NaCl-type RbBr, at a pressure of 1 GPa
functional: GW (G0W0@PBE)
calculated smallest direct gap: 6.835 eV
expt.: RbBr (Fm-3m) at ambient pressure: band gap = 7.2 eV

ordered AlP0.25As0.75 (Pmm2, #25), +2% (001) biaxial strain
functional: HSE06@PBE
calculated smallest direct gap: 1.883 eV

orthorhombic perovskite KNbO3, -1% (100) biaxial strain
functional: HSE06@PBE
calculated smallest direct gap: 4.430 eV

wurtzite GaAs
functional: GW (G0W0@PBE)
calculated smallest direct gap: 0.976 eV
expt.: GaAs (zincblende, F-43m): band gap = 1.42 eV (300 K, spectroscopic ellipsometry)